DFT results

Crystal  Space group  Method  Formation enthalpy [eV atom⁻¹]  lab value
B2 U1  P6/mmm  vdW-DF2  -0.52  formation enthalpy -164.43 kJ/mol (298 K)
delafossite CuInO$_{2}$  -  SCAN  -1.32  -
Co1 Fe2 Ga1  F-43m  vdW-DF-cx  -0.16  -
C15b ZrNi$_{5}$  -  LAK  -0.23  formation enthalpy -209.9 kJ/mol (powder, calorimetry)
gamma(H)-Bi$_{2}$MoO$_{6}$  -  r2SCAN+rVV10, corrected for spin-orbit coupling  -1.68  -
beta-K$_{2}$CrO$_{4}$  -  rVV10  -2.20  formation enthalpy -1390 kJ/mol (298 K, thermochemical tables)
Re2Al  I4/mmm  MACE-MPA-0 (a learned potential that was trained on PBE), at its own relaxed structure and not DFT's  -0.27  -
Ge1 Ir1  Pnma  revPBE+D3  -0.35  formation enthalpy -66.2 kJ/mol (by direct synthesis calorimetry)
Ag2 Y1  I4/mmm  r2SCANh  -0.32  formation enthalpy -79.8 kJ/mol (high-temperature direct synthesis calorimetry)
cubic CaTiO$_{3}$  -  PBE+D3  -3.16  CaTiO3 (perovskite, Pnma): formation enthalpy -1658.5 kJ/mol, or -3.4379 eV/atom (298 K)
B6 Br1 K3 O10  R3m  DFT (r2SCAN)  -2.53  -
B2 ScPt  Pm-3m  PET-OMATPES (a learned potential that was trained on r2SCAN), at its own relaxed structure and not DFT's  -1.31  formation enthalpy -209.6 kJ/mol
alpha-V$_{2}$C  -  DFT (r2SCAN)  -0.56  V2C (phase not stated): formation enthalpy -147.5 kJ/mol (298 K)
Cr2 O12 S3  R-3  BEEF-vdW, with its ensemble's spread  -1.47  formation enthalpy -695.7 kcal/mol (298 K)
delafossite CuAlO$_{2}$  R-3m  DFT (r2SCAN)  -2.29  -
Cl4 Ta1  C2/m  optB86b-vdW  -1.53  formation enthalpy -705 kJ/mol, or -1.461 eV/atom (monoclinic, 298 K)